Simulation summary

Ag1 Ga2 In1 Sc4 (R3̄m) was studied in SOGGA, where its DOS near EF (about ±0.2 eV) equals 0.831 states/eV per atom.
Ge1 O1 Pb3 (Pm3̄m) was studied in AM05 (remark: doubtful), where its DOS near EF (about ±0.2 eV) equals 0.283 states/eV per atom.
Sc1 Ti1 Zr6 (P6̄m2) was studied in BEEF-vdW, where its DOS near EF (about ±0.2 eV) equals 0.835 states/eV per atom.
Within DFT (PBEsol), Cu3 Ir1 Y2 (R3̄m) is found to have a DOS near EF (about ±0.2 eV) of 0.596 states/eV per atom.
Within DFT-LDA, As1 Sc4 Se3 (Cmmm) (+3% uniaxial deformation along [010]) is found to have a DOS near EF (about ±0.2 eV) of 0.519 states/eV per atom.
Ce1 Si2 (I4₁/amd) was studied in HSE06 hybrid DFT, where its DOS near EF (about ±0.2 eV) equals 0.930 states/eV per atom.
Within DFT (PBEsol), MgIn2 (I4/mmm) (+4.5% uniaxial strain along [110]) is found to have a DOS near EF (about ±0.2 eV) of 0.433 states/eV per atom, a mean Fermi speed of 11.38 10⁵ m/s and a σ (uniaxial, tension positive) of 0.828 GPa.
Pd1 Ti5 (P4/mmm) (+0.8% uniaxial deformation along [001]) was studied in LAK, where its DOS near EF (about ±0.2 eV) equals 1.031 states/eV per atom.
Sc3Rh4Zn (R-3m) was studied in DFT (PBEsol), where its DOS near EF (about ±0.2 eV) equals 0.299 states/eV per atom.
Within r2SCAN meta-GGA, Al1 C1 Hf2 (P6₃/mmc) (keeping the Ta₂AlC lattice) is found to have a DOS near EF (about ±0.2 eV) of 0.346 states/eV per atom, a G_VRH of 144.1 GPa, a VRH-averaged elastic modulus E of 362.2 GPa, an elastic tensor component C11 of 432.1 GPa, an elastic tensor component C12 of 139.9 GPa and an elastic tensor component C13 of 170.4 GPa.
C2 Ge1 Pb5 (Pm) was studied in WC (remark: doubtful: the k-mesh, or the interpolation on it, may be too coarse), where its DOS near EF (about ±0.2 eV) equals 0.407 states/eV per atom.
Ag6 Si1 (P4/mmm) was studied in HSE06 hybrid DFT, where its DOS near EF (about ±0.2 eV) equals 0.265 states/eV per atom.
Pb2Te2Se (Cmcm) was studied in DFT (PBEsol), where its DOS near EF (about ±0.2 eV) equals 0.586 states/eV per atom.
Within DFT-LDA, B1 N3 Zr4 (Pm3̄m) (pressure: 6 GPa) is found to have a DOS near EF (about ±0.2 eV) of 0.316 states/eV per atom.
Cu1 Rh1 (P3m1) (pressure: 2 GPa) was studied in DFT (PBEsol), where its DOS near EF (about ±0.2 eV) equals 1.061 states/eV per atom and its mean Fermi speed equals 3.347 10⁵ m/s.
Within r2SCAN+rVV10, Ca2 S2 Se2 Sn1 (I4/mmm) is found to have a DOS near EF (about ±0.2 eV) of 0.224 states/eV per atom.
Within rMS-RPBEl, Pt8Ni (I4/mmm) is found to have a DOS near EF (about ±0.2 eV) of 1.355 states/eV per atom, a spin polarization P close to the Fermi level of -30.27 % and a largest atomic spin magnetic moment of 1.079 μ_B.
Cu (Fm3̄m) was studied in DFT (PBEsol), where its DOS near EF (about ±0.2 eV) equals 0.296 states/eV per atom, its mean Fermi speed equals 10.98 10⁵ m/s, its G_VRH equals 58.93 GPa, its VRH-averaged elastic modulus E equals 158.1 GPa, its elastic tensor component C11 equals 206.1 GPa and its elastic tensor component C12 equals 146.0 GPa. In experiments on it, the shear modulus is 45 GPa (fcc), the Young's modulus is 117 GPa (hard temper), the C11 is 167 GPa (fcc, 300 K, electromagnetic acoustic resonance) and the C12 is 122 GPa (cubic, single crystal, 298 K, adiabatic).
Co4 Cu3 (I4/mmm) was studied in r2SCAN meta-GGA, where its DOS near EF (about ±0.2 eV) equals 0.664 states/eV per atom, its spin polarization P close to the Fermi level equals -61.08 %, its G_VRH equals 77.22 GPa, its VRH-averaged elastic modulus E equals 202.8 GPa, its elastic tensor component C11 equals 318.1 GPa and its elastic tensor component C12 equals 87.29 GPa.
Within DFT (PBEsol), Ni5 Pd1 (P6̄2m) is found to have a DOS near EF (about ±0.2 eV) of 1.974 states/eV per atom, a spin polarization P close to the Fermi level of -83.87 %, a largest atomic spin magnetic moment of 0.677 μ_B, a magnetocrystalline anisotropy per atom (positive favours an easy axis over an easy plane) of -0.001 meV atom⁻¹, a MAE density (easy axis if positive) of -0.012 MJ/m³ and an orbital magnetic moment of the most magnetic element of 0.053 μ_B.
Within DFT (PBEsol), Au5 In1 (P6̄2m) is found to have a DOS near EF (about ±0.2 eV) of 0.301 states/eV per atom.
K1 S1 (P6₃/mmc) (wurtzite-type initial configuration) was studied in DFT-LDA, where its DOS near EF (about ±0.2 eV) equals 3.301 states/eV per atom and its mean Fermi speed equals 0.725 10⁵ m/s.
Within DFT-LDA, Cr1 Ge4 Ta1 Ti4 (P3m1) is found to have a DOS near EF (about ±0.2 eV) of 0.846 states/eV per atom, a spin polarization P close to the Fermi level of 2.29 % and a largest atomic spin magnetic moment of 1.347 μ_B.
Cr1 Cu1 Te2 (R3̄m) was studied in TM, where its DOS near EF (about ±0.2 eV) equals 0.111 states/eV per atom, its spin polarization P close to the Fermi level equals 78.99 % and its largest atomic spin magnetic moment equals 3.011 μ_B.